Relaxed structures from a DFT study of Ni on Dy's site in Dy2O3 (Ia-3)

They can include metastable forms and reference structures, such as a clean host or a free molecule. Learned potentials proposed many of the starting structures, and made any amorphous part.

A periodic cell (Dy31NiO48, charge +1), relaxed in DD-RSH-CAM with forces of up to 0.22 eV/Å left:
80
Lattice="0 0 -10.5989 0 10.5989 0 10.5989 0 0" pbc="T T T"
Dy 2.675 3.059 -10.533
Ni 0.015 10.39 -10.542
O 3.794 1.393 -9.589
O 6.806 3.94 -9.553
O 1.499 6.685 -9.559
O 9.148 9.243 -9.595
O 9.689 1.423 -9.33
O 1.046 3.84 -9.211
O 6.361 6.821 -9.23
O 4.251 9.134 -9.231
O 6.707 1.07 -9.108
O 3.918 4.265 -9.102
O 9.237 6.357 -9.115
O 1.341 9.6 -9.131
Dy 5.314 2.662 -8.28
Dy 0.015 7.985 -8.319
Dy 2.965 0.013 -7.967
Dy 8.275 10.514 -7.982
Dy 2.309 5.348 -7.932
Dy 7.622 5.326 -7.95
Dy 0.084 2.706 -7.575
Dy 5.29 7.961 -7.615
O 1.391 1.076 -6.758
O 9.251 4.264 -6.799
O 3.931 6.359 -6.791
O 6.677 9.556 -6.8
O 4.263 1.51 -6.667
O 6.358 3.817 -6.68
O 1.048 6.815 -6.665
O 9.549 9.1 -6.669
O 9.116 1.384 -6.496
O 1.503 3.937 -6.332
O 6.796 6.687 -6.344
O 3.8 9.245 -6.346
Dy 5.302 0.008 -5.285
Dy 10.594 0.009 -5.325
Dy 2.67 2.307 -5.263
Dy 7.954 2.982 -5.332
Dy 5.307 5.308 -5.297
Dy 10.596 5.331 -5.286
Dy 2.654 7.621 -5.295
Dy 7.948 8.292 -5.289
O 6.844 1.359 -4.239
O 3.82 3.931 -4.239
O 9.098 6.683 -4.244
O 1.493 9.242 -4.249
O 1.039 1.492 -3.871
O 9.55 3.787 -3.928
O 4.258 6.806 -3.924
O 6.377 9.134 -3.894
O 3.92 1.04 -3.772
O 6.681 4.241 -3.825
O 1.371 6.36 -3.778
O 9.245 9.586 -3.807
Dy 5.319 2.651 -2.988
Dy 10.59 7.968 -2.958
Dy 8.269 5.309 -2.659
Dy 2.243 10.554 -2.652
Dy 2.998 5.305 -2.645
Dy 7.659 10.574 -2.619
Dy 10.572 2.688 -2.302
Dy 5.285 7.966 -2.301
O 1.386 4.193 -1.489
O 6.664 6.362 -1.506
O 3.901 9.59 -1.494
O 6.426 1.508 -1.381
O 4.266 3.797 -1.354
O 9.547 6.78 -1.381
O 9.427 0.99 -1.268
O 0.988 9.137 -1.338
O 9.09 3.926 -1.059
O 3.791 6.689 -1.041
O 6.784 9.24 -1.043
O 1.331 1.261 -0.834
Dy 5.3 0.006 -0.005
Dy 7.931 2.325 -0.009
Dy 5.31 5.335 -0.002
Dy 10.594 5.324 -0.001
Dy 7.975 7.634 -0.01
Dy 2.609 8.338 -0.002

A periodic cell (Dy31NiO48, net moment 1 μB), relaxed in DD-RSH-CAM with forces of up to 0.29 eV/Å left:
80
Lattice="0 0 -10.5989 0 10.5989 0 10.5989 0 0" pbc="T T T"
Dy 7.999 2.255 -10.585
Dy 2.711 3.019 -10.516
Ni 10.486 10.56 -10.547
O 3.817 1.373 -9.557
O 6.809 3.922 -9.557
O 1.49 6.689 -9.59
O 9.127 9.235 -9.611
O 9.624 1.435 -9.259
O 1.072 3.823 -9.217
O 6.362 6.811 -9.234
O 4.221 9.103 -9.237
O 6.686 1.03 -9.106
O 3.93 4.253 -9.1
O 9.242 6.336 -9.128
O 1.327 9.628 -9.143
Dy 0.012 8 -8.351
Dy 5.332 2.64 -8.289
Dy 2.958 0 -7.965
Dy 7.624 5.303 -7.961
Dy 8.34 10.581 -8.002
Dy 2.296 5.333 -7.944
Dy 0.011 2.624 -7.636
Dy 5.295 7.957 -7.621
O 1.381 1.059 -6.769
O 9.238 4.246 -6.804
O 3.931 6.346 -6.797
O 6.68 9.552 -6.817
O 4.254 1.504 -6.678
O 6.352 3.805 -6.677
O 1.042 6.809 -6.68
O 9.565 9.101 -6.691
O 9.114 1.368 -6.362
O 6.795 6.669 -6.353
O 1.506 3.943 -6.342
O 3.793 9.229 -6.345
Dy 5.318 0.003 -5.316
Dy 2.658 2.32 -5.296
Dy 7.951 2.981 -5.318
Dy 0 5.311 -5.303
Dy 5.304 5.299 -5.298
Dy 2.649 7.596 -5.301
Dy 7.948 8.293 -5.316
Dy 10.591 10.594 -5.32
O 1.498 9.211 -4.251
O 6.817 1.366 -4.243
O 3.815 3.926 -4.239
O 9.11 6.688 -4.242
O 1.056 1.484 -3.897
O 9.547 3.785 -3.926
O 4.238 6.775 -3.922
O 6.341 9.093 -3.935
O 3.939 1.048 -3.809
O 6.679 4.247 -3.811
O 1.357 6.352 -3.764
O 9.224 9.557 -3.829
Dy 5.317 2.641 -2.982
Dy 10.579 7.994 -2.956
Dy 8.287 5.304 -2.658
Dy 2.307 10.561 -2.713
Dy 2.976 5.274 -2.638
Dy 7.628 10.58 -2.624
Dy 10.502 2.597 -2.325
Dy 5.284 7.942 -2.311
O 1.381 4.08 -1.492
O 6.67 6.343 -1.51
O 3.907 9.559 -1.515
O 9.253 0.982 -1.444
O 6.36 1.481 -1.367
O 9.58 6.778 -1.375
O 4.263 3.797 -1.349
O 0.962 9.317 -1.335
O 9.093 3.914 -1.059
O 6.771 9.21 -1.051
O 3.768 6.679 -1.045
O 1.443 1.268 -0.945
Dy 0.003 5.274 -0.007
Dy 5.314 5.322 -0.003
Dy 7.976 7.625 -0.014
Dy 2.579 8.377 -0.017
Dy 5.305 10.586 -0.004

A periodic cell (Dy31NiO48, charge -1, net moment 2 μB), relaxed in DD-RSH-CAM with forces of up to 0.11 eV/Å left:
80
Lattice="0 0 -10.5989 0 10.5989 0 10.5989 0 0" pbc="T T T"
Ni 0.001 0.015 -10.588
Dy 8.012 2.247 -10.584
Dy 2.617 2.96 -10.588
O 3.828 1.381 -9.551
O 6.811 3.919 -9.56
O 1.495 6.689 -9.568
O 9.146 9.254 -9.625
O 9.626 1.449 -9.255
O 1.048 3.828 -9.22
O 6.356 6.809 -9.238
O 4.238 9.112 -9.231
O 1.34 9.636 -9.162
O 6.687 1.033 -9.104
O 3.93 4.254 -9.096
O 9.229 6.362 -9.111
Dy 0.015 8.016 -8.358
Dy 5.314 2.648 -8.297
Dy 2.959 0.013 -7.982
Dy 2.302 5.315 -7.954
Dy 7.616 5.302 -7.963
Dy 8.352 10.587 -8.013
Dy 0.01 2.62 -7.639
Dy 5.293 7.96 -7.62
O 1.379 1.05 -6.773
O 9.234 4.243 -6.81
O 3.927 6.352 -6.796
O 6.68 9.556 -6.817
O 4.254 1.506 -6.669
O 6.351 3.806 -6.673
O 1.039 6.813 -6.685
O 9.564 9.101 -6.691
O 9.108 1.37 -6.359
O 6.793 6.671 -6.358
O 3.791 9.235 -6.36
O 1.505 3.932 -6.346
Dy 5.298 0 -5.302
Dy 2.647 2.302 -5.286
Dy 7.958 2.982 -5.305
Dy 5.299 5.3 -5.301
Dy 10.597 5.298 -5.302
Dy 2.636 7.617 -5.302
Dy 7.949 8.295 -5.315
Dy -0.001 10.598 -5.302
O 9.091 6.663 -4.261
O 6.806 1.363 -4.244
O 3.804 3.928 -4.248
O 1.489 9.23 -4.247
O 1.032 1.496 -3.91
O 9.555 3.783 -3.919
O 4.243 6.794 -3.93
O 6.341 9.093 -3.936
O 3.916 1.04 -3.788
O 6.668 4.244 -3.806
O 1.362 6.354 -3.797
O 9.218 9.55 -3.831
Dy 5.3 2.637 -2.983
Dy 10.586 7.977 -2.968
Dy 8.293 5.285 -2.652
Dy 2.243 0.01 -2.587
Dy 2.979 5.296 -2.642
Dy 7.636 10.584 -2.621
Dy 5.285 7.95 -2.307
Dy 10.582 2.584 -2.246
O 1.368 4.236 -1.492
O 6.665 6.342 -1.508
O 3.913 9.567 -1.5
O 9.25 0.972 -1.448
O 6.36 1.491 -1.371
O 4.24 3.79 -1.365
O 9.549 6.769 -1.384
O 0.989 9.132 -1.361
O 6.769 9.218 -1.051
O 1.44 1.338 -0.966
O 9.1 3.911 -1.036
O 3.785 6.68 -1.045
Dy 5.298 0 -0.003
Dy 5.298 5.3 -0.002
Dy 10.597 5.299 -0.003
Dy 7.979 7.637 -0.018
Dy 2.586 8.351 -0.019

A periodic cell (Dy31NiO48, charge -2, net moment 1 μB), relaxed in DD-RSH-CAM with forces of up to 0.16 eV/Å left:
80
Lattice="0 0 -10.5989 0 10.5989 0 10.5989 0 0" pbc="T T T"
Dy 2.593 2.945 -10.541
Ni 0.531 0.572 -10.025
O 3.897 1.385 -9.576
O 6.802 3.91 -9.576
O 1.492 6.701 -9.554
O 8.917 9.104 -9.392
O 9.549 1.484 -9.248
O 1.02 3.897 -9.213
O 6.317 6.769 -9.239
O 4.261 9.123 -9.222
O 1.362 9.563 -9.151
O 6.699 1.048 -9.111
O 3.92 4.245 -9.085
O 9.229 6.31 -9.121
Dy 5.328 2.641 -8.307
Dy 10.563 8.008 -8.345
Dy 2.95 0.056 -8.01
Dy 2.291 5.328 -7.96
Dy 7.617 5.282 -7.976
Dy 8.296 10.588 -7.972
Dy 0.061 2.596 -7.645
Dy 5.29 7.961 -7.625
O 9.23 4.229 -6.821
O 3.928 6.348 -6.798
O 6.661 9.554 -6.796
O 1.387 1.018 -6.702
O 4.247 1.514 -6.678
O 6.353 3.802 -6.673
O 1.023 6.802 -6.692
O 9.573 9.103 -6.64
O 1.517 3.918 -6.354
O 6.791 6.661 -6.367
O 3.778 9.229 -6.374
O 9.122 1.378 -6.346
Dy 10.582 0.001 -5.273
Dy 2.642 2.286 -5.27
Dy 7.963 2.975 -5.308
Dy 5.297 5.294 -5.303
Dy 10.587 5.285 -5.333
Dy 2.625 7.613 -5.32
Dy 7.944 8.283 -5.315
Dy 5.267 10.583 -5.312
O 6.77 1.359 -4.287
O 9.072 6.635 -4.29
O 1.476 9.222 -4.302
O 3.802 3.924 -4.249
O 6.315 9.071 -3.961
O 1.048 1.486 -3.895
O 9.56 3.8 -3.937
O 4.235 6.789 -3.937
O 3.911 1.02 -3.798
O 6.664 4.232 -3.808
O 1.363 6.308 -3.834
O 9.201 9.52 -3.806
Dy 5.28 2.622 -2.986
Dy 0.002 7.934 -3.001
Dy 7.606 -0.001 -2.66
Dy 8.287 5.284 -2.656
Dy 2.977 5.288 -2.636
Dy 2.262 10.549 -2.596
Dy 10.591 2.619 -2.295
Dy 5.29 7.94 -2.315
O 9.097 1.208 -1.687
O 1.38 4.248 -1.477
O 6.644 6.312 -1.524
O 1.226 8.884 -1.521
O 3.968 9.569 -1.499
O 6.305 1.478 -1.376
O 4.23 3.774 -1.368
O 9.523 6.794 -1.4
O 6.798 9.201 -1.078
O 1.483 1.329 -1.029
O 9.105 3.962 -1.027
O 3.81 6.657 -1.046
Dy 7.995 2.264 -0.048
Dy 0.005 5.327 -0.019
Dy 5.287 5.268 -0.013
Dy 7.943 7.607 0.001
Dy 2.63 8.301 -0.015
Dy 5.328 10.581 0.001

A periodic cell (Dy31NiO48, charge +3, net moment 2 μB), relaxed in DD-RSH-CAM with forces of up to 0.25 eV/Å left:
80
Lattice="0 0 -10.5989 0 10.5989 0 10.5989 0 0" pbc="T T T"
Dy 2.592 2.934 -10.578
Dy 5.266 10.587 -10.595
O 1.496 6.7 -9.552
O 9.326 9.431 -9.624
O 3.82 1.37 -9.544
O 6.818 3.925 -9.48
O 9.764 1.315 -9.349
O 6.373 6.855 -9.267
O 0.986 3.791 -9.212
O 4.089 9.096 -9.226
O 1.302 9.7 -9.189
O 6.716 1.018 -9.126
O 3.916 4.257 -9.111
O 9.227 6.439 -9.111
Dy 5.276 2.604 -8.406
Dy 0.002 7.968 -8.31
Dy 2.308 5.301 -7.954
Dy 7.691 5.392 -8.035
Dy 3.016 0.081 -7.896
Dy 8.279 10.548 -7.917
Dy 0.051 2.656 -7.552
Dy 5.256 7.943 -7.641
O 1.393 1.049 -6.76
O 9.159 4.234 -6.782
O 3.907 6.349 -6.755
O 6.66 9.506 -6.813
O 4.296 1.549 -6.673
O 1.008 6.8 -6.699
O 9.538 9.074 -6.686
O 6.281 3.63 -6.598
O 9.11 1.364 -6.408
O 6.772 6.584 -6.38
O 3.791 9.254 -6.352
O 1.466 3.918 -6.349
Dy 2.537 7.675 -5.378
Dy 2.647 2.324 -5.258
Dy 5.294 5.301 -5.297
Dy 10.591 5.306 -5.276
Dy 7.946 8.239 -5.303
Dy 5.303 10.589 -5.275
Dy 10.588 10.59 -5.281
Dy 8.054 2.933 -5.2
O 1.464 9.244 -4.257
O 6.815 1.353 -4.237
O 3.795 4.007 -4.235
O 9.108 6.651 -4.24
O 4.321 6.976 -3.992
O 1.03 1.504 -3.919
O 9.587 3.79 -3.889
O 6.304 9.029 -3.936
O 3.927 1.073 -3.801
O 6.672 4.252 -3.836
O 1.437 6.375 -3.816
O 9.192 9.528 -3.836
Dy 5.299 2.651 -2.973
Dy 10.589 7.978 -2.974
Dy 2.275 0.017 -2.622
Dy 2.889 5.207 -2.57
Dy 8.294 5.289 -2.631
Dy 7.642 10.586 -2.638
Dy 10.578 2.571 -2.25
Dy 5.365 8.008 -2.208
O 9.23 0.976 -1.466
O 1.346 4.224 -1.466
O 6.709 6.37 -1.46
O 3.929 9.56 -1.492
O 6.338 1.501 -1.358
O 9.561 6.779 -1.37
O 0.996 9.147 -1.362
O 4.224 3.78 -1.345
O 3.796 6.669 -1.147
O 1.444 1.324 -0.999
O 9.086 3.901 -1.001
O 6.801 9.256 -1.014
Ni 0.043 -0.001 -0.212
Dy 2.607 8.268 -0.114
Dy 7.946 2.231 -0.048
Dy 5.307 5.295 -0.003
Dy 10.587 5.297 -0.002
Dy 8.009 7.684 -0.042

A periodic cell (Dy31NiO48, charge +2, net moment 1 μB), relaxed in DD-RSH-CAM with forces of up to 0.18 eV/Å left:
80
Lattice="0 0 -10.5989 0 10.5989 0 10.5989 0 0" pbc="T T T"
Dy 10.583 5.299 -10.595
Dy 5.283 10.593 -10.594
Dy 2.7 3.066 -10.529
O 3.803 1.395 -9.561
O 6.83 3.925 -9.565
O 9.302 9.407 -9.605
O 1.484 6.708 -9.537
O 9.777 1.316 -9.348
O 1.015 3.805 -9.203
O 6.366 6.854 -9.243
O 4.091 9.125 -9.22
O 1.266 9.695 -9.16
O 6.726 1.048 -9.108
O 3.937 4.28 -9.092
O 9.223 6.411 -9.1
Dy 5.34 2.672 -8.293
Dy 10.58 7.923 -8.273
Dy 3.018 0.086 -7.881
Dy 2.311 5.329 -7.927
Dy 7.61 5.327 -7.948
Dy 8.285 10.563 -7.908
Dy 5.266 7.956 -7.618
Dy 0.068 2.682 -7.533
O 9.241 4.267 -6.805
O 3.914 6.359 -6.785
O 6.671 9.55 -6.816
O 1.385 1.051 -6.735
O 4.266 1.514 -6.67
O 6.353 3.819 -6.681
O 1.046 6.808 -6.663
O 9.545 9.096 -6.67
O 9.11 1.386 -6.411
O 6.772 6.684 -6.359
O 1.493 3.923 -6.325
O 3.799 9.254 -6.329
Dy 5.324 0.003 -5.278
Dy 7.936 3 -5.315
Dy 5.299 5.309 -5.296
Dy 10.59 5.331 -5.282
Dy 2.658 7.611 -5.278
Dy 7.935 8.273 -5.291
Dy 10.582 10.595 -5.277
Dy 2.673 2.315 -5.248
O 1.489 9.227 -4.255
O 6.829 1.375 -4.241
O 3.813 3.927 -4.234
O 9.09 6.669 -4.238
O 9.545 3.794 -3.923
O 4.252 6.791 -3.909
O 6.359 9.108 -3.916
O 3.939 1.042 -3.787
O 1.067 1.483 -3.842
O 6.677 4.262 -3.805
O 1.364 6.348 -3.771
O 9.225 9.546 -3.817
Dy 5.32 2.658 -2.981
Dy 10.582 7.964 -2.963
Dy 2.308 10.534 -2.696
Dy 2.988 5.285 -2.648
Dy 8.272 5.314 -2.641
Dy 7.652 10.592 -2.634
Dy 10.518 2.682 -2.351
Dy 5.312 7.957 -2.314
O 9.314 1.012 -1.473
O 1.372 4.148 -1.471
O 6.702 6.393 -1.473
O 3.924 9.556 -1.501
O 6.365 1.498 -1.356
O 9.558 6.788 -1.356
O 1.005 9.162 -1.354
O 4.271 3.815 -1.35
O 9.091 3.919 -1.034
O 3.793 6.677 -1.047
O 6.795 9.253 -1.018
O 1.492 1.205 -0.812
Ni 10.585 10.533 -0.158
Dy 2.624 8.264 -0.09
Dy 7.946 2.256 -0.047
Dy 5.337 5.327 0
Dy 7.981 7.668 -0.021

A periodic cell (Dy31NiO48, charge +3), relaxed in HSE06 with forces of up to 0.22 eV/Å left:
80
Lattice="0 0 -10.5989 0 10.5989 0 10.5989 0 0" pbc="T T T"
Ni 10.4 0.193 -10.594
Dy 7.938 2.293 -10.581
Dy 2.618 2.984 -10.551
Dy 2.872 8.149 -10.579
O 9.228 9.471 -9.759
O 1.165 9.736 -9.8
O 3.818 1.379 -9.567
O 1.506 6.738 -9.553
O 6.828 3.924 -9.548
O 9.733 1.397 -9.389
O 6.34 6.829 -9.259
O 1.034 3.858 -9.221
O 4.202 9.107 -9.193
O 6.694 1.056 -9.105
O 3.916 4.26 -9.123
O 9.226 6.459 -9.108
Dy 10.586 7.954 -8.369
Dy 5.32 2.685 -8.293
Dy 8.312 0.003 -7.968
Dy 7.618 5.322 -7.953
Dy 3.084 0.082 -7.905
Dy 2.315 5.325 -7.936
Dy 0.052 2.643 -7.634
Dy 5.301 7.931 -7.589
O 9.248 4.232 -6.855
O 1.381 0.954 -6.838
O 3.913 6.362 -6.775
O 6.686 9.563 -6.822
O 4.256 1.483 -6.68
O 6.355 3.812 -6.684
O 1.026 6.841 -6.695
O 9.587 9.112 -6.739
O 9.142 1.363 -6.404
O 1.503 3.886 -6.368
O 6.801 6.675 -6.349
O 3.784 9.249 -6.324
Dy 2.654 2.3 -5.274
Dy 7.955 2.974 -5.33
Dy 0.002 5.27 -5.338
Dy 5.301 5.29 -5.306
Dy 2.644 7.622 -5.269
Dy 7.956 8.297 -5.349
Dy 0.009 10.591 -5.286
Dy 5.322 10.588 -5.28
O 3.812 3.892 -4.269
O 9.119 6.675 -4.272
O 6.828 1.349 -4.245
O 1.506 9.224 -3.998
O 1.046 1.498 -3.88
O 9.55 3.778 -3.939
O 4.233 6.769 -3.931
O 6.375 9.093 -3.936
O 6.676 4.244 -3.809
O 1.35 6.317 -3.808
O 9.239 9.542 -3.821
O 3.906 1.019 -3.748
Dy 10.509 7.852 -3.058
Dy 5.324 2.643 -2.988
Dy 2.982 5.234 -2.678
Dy 8.278 5.273 -2.674
Dy 2.307 0.089 -2.576
Dy 7.619 10.547 -2.647
Dy 5.309 7.924 -2.357
Dy 10.547 2.644 -2.269
O 1.349 4.188 -1.501
O 6.706 6.366 -1.508
O 3.859 9.507 -1.482
O 6.407 1.491 -1.374
O 4.232 3.744 -1.366
O 9.586 6.818 -1.375
O 9.292 0.85 -1.289
O 3.84 6.609 -1.079
O 6.74 9.229 -1.062
O 9.081 3.911 -1.048
O 1.167 1.282 -0.805
O 0.899 9.335 -0.572
Dy 7.94 7.665 -0.054
Dy 5.309 0.024 -0.015
Dy 5.346 5.254 -0.026
Dy 10.592 5.298 -0.008

A periodic cell (Dy31NiO48, charge +2, net moment 1 μB), relaxed in HSE06 with forces of up to 0.18 eV/Å left:
80
Lattice="0 0 -10.5989 0 10.5989 0 10.5989 0 0" pbc="T T T"
Dy 10.594 5.316 -10.589
Dy 8.037 2.257 -10.539
Dy 2.664 3.046 -10.524
Ni 10.595 10.516 -10.503
O 9.308 9.347 -9.789
O 3.793 1.388 -9.609
O 6.847 3.916 -9.563
O 1.502 6.719 -9.558
O 9.797 1.243 -9.316
O 1.223 9.777 -9.265
O 1.037 3.848 -9.214
O 6.366 6.839 -9.245
O 4.182 9.131 -9.232
O 6.722 1.04 -9.098
O 3.92 4.257 -9.109
O 9.239 6.428 -9.106
Dy 5.335 2.664 -8.297
Dy 0.032 7.986 -8.341
Dy 2.971 0.058 -7.956
Dy 7.624 5.326 -7.955
Dy 8.354 10.564 -7.977
Dy 2.309 5.336 -7.926
Dy 0.056 2.629 -7.62
Dy 5.281 7.965 -7.618
O 9.248 4.242 -6.831
O 3.925 6.363 -6.786
O 6.681 9.561 -6.818
O 1.388 1.045 -6.742
O 4.249 1.504 -6.694
O 6.35 3.814 -6.688
O 1.046 6.837 -6.678
O 9.569 9.099 -6.707
O 9.112 1.362 -6.411
O 6.794 6.682 -6.353
O 3.772 9.258 -6.351
O 1.499 3.925 -6.343
Dy 0.001 0.001 -5.3
Dy 5.304 0.007 -5.298
Dy 2.671 2.318 -5.268
Dy 7.944 2.983 -5.335
Dy 5.306 5.307 -5.3
Dy 10.597 5.323 -5.314
Dy 2.654 7.625 -5.28
Dy 7.943 8.293 -5.317
O 6.835 1.355 -4.235
O 3.826 3.924 -4.234
O 9.103 6.689 -4.237
O 1.508 9.237 -4.157
O 1.048 1.505 -3.852
O 9.55 3.792 -3.932
O 4.254 6.8 -3.92
O 6.369 9.125 -3.904
O 3.917 1.037 -3.758
O 6.679 4.244 -3.817
O 1.357 6.356 -3.768
O 9.239 9.564 -3.821
Dy 5.335 2.647 -2.967
Dy 10.559 7.96 -2.951
Dy 2.999 5.296 -2.651
Dy 8.268 5.3 -2.66
Dy 7.645 10.549 -2.651
Dy 2.242 0.005 -2.63
Dy 10.56 2.717 -2.327
Dy 5.274 7.962 -2.306
O 1.38 4.16 -1.499
O 6.676 6.376 -1.5
O 3.874 9.588 -1.493
O 6.503 1.504 -1.355
O 9.552 6.764 -1.375
O 9.529 0.852 -1.283
O 4.259 3.789 -1.344
O 0.822 9.274 -1.196
O 9.102 3.893 -1.047
O 3.776 6.695 -1.034
O 6.778 9.241 -1.042
O 1.14 1.178 -0.699
Dy 5.312 0.013 -0.003
Dy 5.322 5.32 -0.003
Dy 7.97 7.639 -0.046
Dy 2.614 8.351 -0.02

A periodic cell (Dy31NiO48, charge +1), relaxed in HSE06 with forces of up to 0.15 eV/Å left:
80
Lattice="0 0 -10.5989 0 10.5989 0 10.5989 0 0" pbc="T T T"
Dy 5.306 0.006 -10.594
Dy 8.011 2.239 -10.554
Dy 0.007 5.306 -10.592
Dy 5.305 5.307 -10.592
Dy 2.634 2.97 -10.544
O 9.312 9.369 -9.797
O 3.848 1.386 -9.553
O 6.84 3.92 -9.552
O 1.507 6.729 -9.566
O 9.801 1.304 -9.355
O 1.244 9.806 -9.301
O 1.046 3.846 -9.213
O 6.367 6.837 -9.243
O 4.177 9.115 -9.233
O 6.728 1.035 -9.091
O 3.924 4.251 -9.094
O 9.245 6.437 -9.102
Dy 0.048 8.017 -8.364
Dy 5.333 2.665 -8.283
Dy 2.969 0.053 -7.966
Dy 7.629 5.328 -7.952
Dy 8.375 10.569 -8.004
Dy 2.313 5.335 -7.935
Dy 0.055 2.633 -7.628
Dy 5.285 7.965 -7.616
O 1.387 1.047 -6.752
O 9.255 4.246 -6.824
O 3.927 6.364 -6.782
O 6.691 9.566 -6.828
O 4.252 1.506 -6.672
O 6.365 3.818 -6.671
O 1.045 6.841 -6.68
O 9.576 9.104 -6.72
O 9.113 1.366 -6.425
O 6.793 6.683 -6.352
O 3.774 9.254 -6.353
O 1.508 3.927 -6.346
Dy 0.006 0.005 -5.294
Dy 5.305 0.005 -5.293
Dy 2.663 2.315 -5.263
Dy 7.965 2.982 -5.313
Dy 0.007 5.305 -5.294
Dy 5.304 5.305 -5.294
Dy 2.647 7.629 -5.272
Dy 7.947 8.297 -5.324
O 6.836 1.355 -4.234
O 3.817 3.928 -4.235
O 9.106 6.686 -4.239
O 1.497 9.243 -4.162
O 1.033 1.508 -3.869
O 9.566 3.77 -3.907
O 4.247 6.793 -3.916
O 6.359 9.103 -3.913
O 3.919 1.045 -3.757
O 6.684 4.247 -3.806
O 1.356 6.365 -3.763
O 9.223 9.565 -3.835
Dy 5.327 2.647 -2.971
Dy 10.556 7.978 -2.958
Dy 8.297 5.275 -2.652
Dy 2.234 0.043 -2.585
Dy 2.983 5.284 -2.635
Dy 7.637 10.552 -2.621
Dy 5.273 7.947 -2.301
Dy 10.571 2.599 -2.223
O 1.368 4.175 -1.485
O 6.685 6.359 -1.494
O 3.88 9.578 -1.495
O 6.438 1.497 -1.357
O 9.566 6.762 -1.375
O 9.367 0.8 -1.285
O 4.248 3.775 -1.344
O 0.801 9.315 -1.229
O 9.104 3.879 -1.022
O 3.77 6.691 -1.033
O 6.762 9.224 -1.034
O 1.296 1.246 -0.794
Ni 0 0.008 -0.001
Dy 7.978 7.64 -0.046
Dy 2.597 8.376 -0.029

A periodic cell (Dy31NiO48, net moment 3 μB), relaxed in HSE06 with forces of up to 0.12 eV/Å left:
80
Lattice="0 0 -10.5989 0 10.5989 0 10.5989 0 0" pbc="T T T"
Dy 8.002 2.243 -10.57
Dy 2.625 2.966 -10.576
O 9.223 9.306 -9.712
O 3.827 1.379 -9.556
O 6.819 3.92 -9.561
O 1.497 6.705 -9.573
O 9.689 1.395 -9.29
O 1.044 3.83 -9.221
O 6.355 6.821 -9.244
O 4.209 9.108 -9.237
O 1.298 9.706 -9.226
O 6.7 1.028 -9.101
O 3.923 4.251 -9.097
O 9.233 6.395 -9.109
Dy 0.027 8.007 -8.361
Dy 5.319 2.652 -8.297
Dy 2.966 0.023 -7.975
Dy 7.617 5.311 -7.961
Dy 8.357 10.58 -8.007
Dy 2.303 5.323 -7.949
Dy 0.02 2.628 -7.631
Dy 5.285 7.958 -7.622
O 1.378 1.045 -6.772
O 9.239 4.247 -6.82
O 3.925 6.352 -6.794
O 6.68 9.557 -6.826
O 4.249 1.505 -6.675
O 6.351 3.808 -6.676
O 1.036 6.823 -6.684
O 9.566 9.1 -6.712
O 9.105 1.364 -6.387
O 6.791 6.675 -6.357
O 3.781 9.241 -6.356
O 1.506 3.928 -6.349
Dy 5.3 0.001 -5.303
Dy 2.65 2.304 -5.278
Dy 7.957 2.981 -5.314
Dy 0 5.298 -5.3
Dy 5.299 5.301 -5.301
Dy 2.638 7.617 -5.294
Dy 7.946 8.294 -5.322
Dy 0 10.597 -5.303
O 9.092 6.669 -4.258
O 6.818 1.358 -4.245
O 3.807 3.924 -4.25
O 1.493 9.233 -4.215
O 1.028 1.496 -3.893
O 9.557 3.773 -3.919
O 4.243 6.793 -3.927
O 6.345 9.095 -3.93
O 3.917 1.038 -3.78
O 6.672 4.244 -3.808
O 1.358 6.354 -3.783
O 9.219 9.556 -3.834
Dy 5.307 2.638 -2.982
Dy 10.572 7.972 -2.973
Dy 8.293 5.279 -2.656
Dy 2.239 0.022 -2.595
Dy 2.979 5.283 -2.644
Dy 7.631 10.57 -2.627
Dy 5.281 7.945 -2.307
Dy 10.574 2.592 -2.242
O 1.362 4.206 -1.493
O 6.672 6.345 -1.505
O 3.895 9.568 -1.504
O 9.297 0.894 -1.378
O 6.39 1.492 -1.368
O 4.244 3.78 -1.359
O 9.555 6.766 -1.382
O 0.912 9.2 -1.316
O 9.098 3.891 -1.033
O 3.775 6.679 -1.046
O 6.768 9.22 -1.045
O 1.372 1.292 -0.889
Dy 5.297 0.001 -0.004
Ni 10.597 0.001 -0.001
Dy 5.297 5.301 -0.001
Dy 10.596 5.298 -0.001
Dy 7.973 7.632 -0.032
Dy 2.595 8.356 -0.029
